Computed values

| Compound | Symmetry | Functional | Remark | Formation energy from the elements [eV atom⁻¹] | observed |
|---|---|---|---|---|---|
| CoNi<sub>3</sub>Au<sub>2</sub>Sn<sub>8</sub> | Pm | PET-OMat-S (machine-learned potential) | - | -0.20 | - |
| Mo<sub>3</sub>S<sub>2</sub>Te<sub>4</sub> | P3m1 | LDA | doubtful: it includes the strain energy of another functional's geometry | -0.36 | - |
| YSn<sub>2</sub> | Cmcm | vdW-DF3-opt2 | - | -0.67 | formation enthalpy = -195 kJ/mol (give or take 0.043, at room temperature, by calorimetry) |
| CrIr3 | Pm-3m | r²SCAN | - | -0.24 | - |
| Ru2Co3Si10 | R-3m | MACE-MPA-0 (machine-learned potential) | - | -0.39 | - |
| RbInMo<sub>2</sub>O<sub>8</sub> | P-3m1 | LDA | doubtful: it includes the strain energy of another functional's geometry | -2.18 | - |
| Y<sub>3</sub>RuTl<sub>3</sub>Ge<sub>2</sub> | P-62m | PET-MAD-S 1.6 (machine-learned potential) | - | -0.51 | - |
| Mn<sub>2</sub>FeCo | Imm2 | HSE06 | doubtful: it includes the strain energy of another functional's geometry | 0.51 | - |